Calculated properties

1. MnN in Fm-3m, Se substituting for N, 1 in 16: PBEsol (remark: not the ground state) density of states N(E) averaged over approximately EF ± 0.4 eV 0.678 states/eV per atom, electron spin polarization in an energy window around EF -2.81 %, net spin magnetisation per cell 42.55 μ_B, maximum local spin moment 2.648 μ_B
2. Zr4CoP in P4/mcc, Rh substituting for Co, 1 in 4: BLYP density of states N(E) averaged over approximately EF ± 0.4 eV 0.995 states/eV per atom
3. TaW2MoN4 in P-6m2, (11-20) surface, 4.3 Å film: r2SCAN mean NN distance 2.070 Å, separation of the film's two opposite outermost atomic planes 2.828 Å, minimum distance between any two atoms 2.032 Å
4. monoclinic HfSbSe4 in C2/m: r2SCAN (remark: doubtful: it includes the strain energy of another functional's geometry) E_form -0.84 eV per atom
5. tetragonal TiNb4C4 in I4/m, (0 0 1) surface plane, slab thickness = 6.7 Å: vdW-DF3-opt1 (remark: doubtful) density of states N(E) averaged over approximately EF ± 0.2 eV 0.402 states/eV per atom
6. monoclinic Ba4SiGeTe8 in Pm: GAM (remark: doubtful) effective mass of electrons 0.43 m_e
7. orthorhombic Mg3Y2Co2 in Cmmm, (1 0 0) surface plane, slab thickness = 3.7 Å: HSE06 net magnetization 0.32 μB/atom
8. orthorhombic NaCa3Bi2H in Immm, (1 0 0) surface plane, slab thickness = 6.9 Å: r2SCAN surface energy 0.95 J/m²
9. cubic IrCo2Ga in F-43m, (1 1 0) surface plane, slab thickness = 6.2 Å: PBEsol+DMFT maximum long-time d-shell magnetic moment in the paramagnetic phase 1.798 μ_B, maximum short-time (τ = 0) d-shell moment 1.993 μ_B, quasiparticle mass enhancement 5.310
10. hexagonal VCu2 in P6/mmm, (11-20) surface plane, slab thickness = 8.3 Å: r2SCAN surface energy 2.44 J/m²
11. tetragonal Ba2SrGa in P4/mmm, (1 1 0) surface plane, slab thickness = 5.8 Å: HSE06 density of states N(E) averaged over approximately EF ± 0.2 eV 0.909 states/eV per atom
12. tetragonal Ni6SnTeSe in I4mm, (1 0 0) surface plane, slab thickness = 7.4 Å: r2SCAN mean NN distance 2.405 Å, separation of the film's two opposite outermost atomic planes 6.672 Å, minimum distance between any two atoms 2.254 Å
13. orthorhombic BiSb3Te6 in Imm2, (1 0 0) surface plane, slab thickness = 4.3 Å: r2SCAN surface energy 0.13 J/m²
14. rhombohedral Mg2Pb5S4Se3 in R3m, S_{Se}[0] (site 2 of 3), relative to the pure elements, supercell of 42 atoms: PET-OMAD-S (machine-learned potential) defect formation energy -0.16 eV
15. monoclinic TiNbCN in C2/m, Mn_{Ti} (next to 5 C and 1 N), 1 out of 12: PBEsol ΔE_sub 3.20 eV
16. TmPtP in P-6m2, (11-20) surface, 4.1 Å film: PBEsol calculated band gap 0.00 eV
17. tetragonal CaLa2Cu2O6 in I4/mmm, (1 0 1) surface plane, slab thickness = 7.4 Å: r2SCAN density of states N(E) averaged over approximately EF ± 0.2 eV 0.437 states/eV per atom
18. WPt2Ni2 in C2/m, neutral H interstitial, 30-atom cell, from the pure elements: PBEsol defect formation energy 0.12 eV
19. tetragonal TiAu3Zn2 in P4/mmm, Mg_{Zn}, 1 out of 8: r2SCAN (remark: doubtful) net spin magnetisation per cell 3.921 μ_B
20. KTaO3 in R-3, (11-20) surface, 10.9 Å film: HSE06 surface energy 0.51 J/m²
21. hexagonal HfCu2 in P6/mmm: PET-OMat-S (machine-learned potential) average volume per atom 15.1 Å^3/atom
22. orthorhombic Mg2La3Pt2AuIn in Amm2: PBEsol lowest optical phonon frequency at Γ (imaginary shown as negative) 62.09 1/cm
23. cubic V6CrGe in Pm-3, neutral vanadium-on-Cr antisite, 32-atom supercell: r2SCAN+rVV10 density of states N(E) averaged over approximately EF ± 0.4 eV 0.892 states/eV per atom
24. monoclinic AsP3 in Pm, 2D form, 1-layer-thick film: r2SCAN (remark: doubtful) VBM depth below vacuum 6.01 eV
25. L10 AuCu: OFR2 average volume per atom 14.3 Å^3/atom; vs measured: volume 14.39 Å³/atom (diffraction)
26. orthorhombic CsRb2MgBr5 in Immm, (1 0 0) surface plane, slab thickness = 5.2 Å: HSE06 mean NN distance 2.896 Å, separation of the film's two opposite outermost atomic planes 4.334 Å, minimum distance between any two atoms 2.587 Å
27. double perovskite Ba2DySbO6: HISS density of states N(E) averaged over approximately EF ± 0.4 eV 0.409 states/eV per atom, electron spin polarization in an energy window around EF -100 %, maximum local spin moment 4.924 μ_B
28. triclinic Bi3Sb3S4Te5 in P1: r2SCAN+D3(BJ) E_form -0.25 eV per atom
29. trigonal HgZn3S2Se2 in P3m1, Vac_{S}[0] (site 2 of 4), 48-atom supercell: r2SCAN average outward movement of the atoms coordinating the defect site -0.391 Å, largest host-atom relaxation distance 0.611 Å
30. tetragonal Cs2OsCl5Br in I4mm: r2SCAN a-axis lattice constant 7.380 Å, unit cell dimension c 10.34 Å
31. InPO4 in I-4, neutral P vacancy, 30-atom cell: HSE06 calculated electronic gap between occupied and empty levels 2.165 eV, net spin magnetisation per cell 1 μ_B, maximum local spin moment 0.423 μ_B
32. chi-WCo3: PBEsol+DMFT maximum long-time d-shell magnetic moment in the paramagnetic phase 0.206 μ_B, maximum short-time (τ = 0) d-shell moment 1.453 μ_B